Calculated properties

formula  symmetry  system  experimental value  method  calculated minimum direct band gap [eV]
MoSeTe  -  sheet, +1.5% uniaxial strain in its plane, at right angles to a shortest lattice vector  -  HSE06@PBE  1.659
InGaN2  P3m1  -  In0.5Ga0.5N (alloy, wurtzite, P63mc): band gap 1.75 eV (film, 295 K, optical absorption)  HSE  1.275
Bi1 Li1 O6 Zr2  P4/mmm  -  -  revPBE  2.462
alpha-quartz BeF2  P3121  -  -  LDA  8.309